Computed values

DFT (r2SCAN) run on lithium oxide in P4₂/mnm, tetragonal, -1.2% (110) biaxial strain finished: computed VBM–CBM gap = 4.2 eV; vs measured: unstrained Li2O (Fm-3m): band gap = 8.0 eV